compound; space group; case; measured; functional; remark; result
CoNiPt2; P-6m2; -; -; LDA; -; total magnetic moment per atom 0.8 μ_B/atom
Cu2VSeS3; Cm; -; -; r²SCAN; doubtful: it includes the strain energy of another functional's geometry; formation energy per atom -0.6 eV atom⁻¹
C14 TiCr2; -; -2.25% biaxial strain in the (10-10) plane, other dimensions held; -; r2SCAN-L; -; DOS near EF (about ±0.4 eV) 0.725 states/eV per atom
Na2CaBr4; I4/mmm; -; -; rMS-RPBEl; -; hole effective mass (harmonic mean over directions) 2.049 m_e
Hf2Zn3Al3; Pmmm; -; Hf2Zn3Al3 (alloy, Pm-3m): formation enthalpy -360.8 kJ/mol (300 K, direct drop calorimetry); r²SCAN; -; formation energy per atom -0.4 eV atom⁻¹
Mg6MnO8; Fm-3m; -; -; PBE0-1/3; -; total magnetic moment per atom 0.2 μ_B/atom
CoNi2Si4; R-3m; -; -; r²SCAN; -; "mass density 5.394 g/cc; mean nearest-neighbor separation 2.297 angstrom; unit-cell parameter a 3.578 angstrom; cell length c 24.04 angstrom; mean distance d_avg of the 8 nearest atoms from the Co site 2.351 angstrom"
K2PdNiH6; P-3m1; -; -; TPSS; doubtful: it includes the strain energy of another functional's geometry; formation energy per atom -0.1 eV atom⁻¹
Ni (nickel); -; -; C12 147.3 GPa (fcc), C44 118.5 GPa (298 K), ordered moment 0.62 μB (for Ni, neutron scattering), Poisson's ratio 0.3 (annealed), longitudinal speed of sound 5850 m/s, transverse speed of sound 2990 m/s, or 2.99 km/s (polycrystal, unmagnetized); GGA-PBEsol; -; "single-crystal elastic constant C12 184.0 GPa; single-crystal elastic constant C44 147.5 GPa; maximum spin magnetic moment on a single atom 0.616 μ_B; νH 0.298; aggregate compressional wave velocity VP 6.258 km s⁻¹; polycrystalline transverse sound velocity 3.354 km s⁻¹"
Ba2MgN6Ge6O6; R-3; -; -; SevenNet-l3i5 (machine-learned potential); -; wavenumber of the lowest-lying optical phonon at the Brillouin zone centre (negative if imaginary) 47.52 1/cm
Sr2NiPdS4; C2/m; on the lattice of Sr2NiPdSe4; -; r²SCAN; -; "mean nearest-neighbor separation 2.488 angstrom; mean distance d_avg of the 2 nearest atoms from the S site 2.317 angstrom"
CoAg; R-3m; at 6 GPa; -; MACE-MPA-0 (machine-learned potential); -; atomic volume 14 Å3/atom
Ca3Au2Zn2Sb4; P-3m1; -; -; GGA-PBEsol; -; atomic volume 25 Å3/atom
Ti4TaSi5; P4/mmm; -; -; GGA-PBEsol; -; atomic volume 14 Å3/atom
GdAu2Si2; P4/nmm; -; -; HSE06; -; formation energy per atom -0.5 eV atom⁻¹
Ti2NbNi3Cu3Al3; Imm2; at 10 GPa; -; HSE06; -; atomic volume 12 Å3/atom
MgCd3Se2Te2; P3m1; -; -; r²SCAN; -; "mass density 5.076 g/cc; mean nearest-neighbor separation 2.710 angstrom; unit-cell parameter a 4.475 angstrom; cell length c 14.61 angstrom; mean distance d_avg of the 4 nearest atoms from the Cd site 2.733 angstrom"
In5AuSb6; C222; -; -; HSE06; -; calculated band gap Eg 0.0 eV
V5CN4; R-3m; -; -; LDA; -; formation energy per atom -1.2 eV atom⁻¹
Cs6TeSO8F2; F-43m; +1.5% biaxial strain in the (111) plane; -; r²SCAN; -; "total energy per atom referenced to zero strain 1.116 meV atom⁻¹; mean biaxial stress (tension positive) 0.609 GPa"
Hf2Ir2Co2SnAl; P-4m2; -; -; GGA-PBEsol; -; formation energy per atom -0.7 eV atom⁻¹
Y5Cu4Al; P4/mmm; -; -; PET-OMat-S (machine-learned potential); -; wavenumber of the lowest-lying optical phonon at the Brillouin zone centre (negative if imaginary) 46.41 1/cm
cesium sodium scandium chloride double perovskite; -; -2% biaxial strain in the (001) plane; -; r²SCAN; -; atomic volume 28 Å3/atom
NbPt2S3Se3; Cm; -; -; LDA; -; DOS near EF (about ±0.2 eV) 0.240 states/eV per atom
beta-beryllium oxide; -; -0.5% biaxial strain in the (001) plane; unstrained BeO (P63mc): static permittivity 6.6; GGA-PBEsol; -; εs 7
Ba2IrCuO6; I4/m; +2% biaxial strain in the (100) plane; -; GGA-PBEsol; -; mean biaxial stress (tension positive) 3.798 GPa
A15 V3Au; -; -; a = 4.883 Å (A15); r²SCAN; -; "unit-cell parameter a 4.840 angstrom; mass density 10.25 g/cc; mean nearest-neighbor separation 2.491 angstrom"
GaAl4P4Sb; R3m; -; -; r²SCAN; -; formation energy per atom -0.5 eV atom⁻¹
PtPd3P; C2/m; +2% biaxial strain in the (001) plane; -; GGA-PBEsol; -; atomic volume 15 Å3/atom
Al6TeO12; R-3; -; -; HSE06; -; "mass density 4.668 g/cc; mean nearest-neighbor separation 1.863 angstrom; unit-cell parameter a 8.599 angstrom; cell length c 8.022 angstrom; mean distance d_avg of the 6 nearest atoms from the Al site 1.933 angstrom"
BeHg3S4; P-43m; -; -; HSE06; -; "threshold energy for strong absorption (10 per micrometer) 2.938 eV; spectral reflectance at 589 nm 20.25 %; optical constant n at 589 nm 2.624; optical constant n at 193 nm 2.612; extinction coefficient at 193 nm 1.065"
HfPdAg; I4mm; -1% uniaxial strain along [110]; -; r²SCAN; -; "unit-cell parameter a 3.450 angstrom; cell length c 8.776 angstrom; mass density 12.49 g/cc; mean nearest-neighbor separation 2.795 angstrom; minimum distance from Pd to its nearest neighbors 2.768 angstrom; distance from palladium to the furthest atom in its first coordination sphere 3.055 angstrom"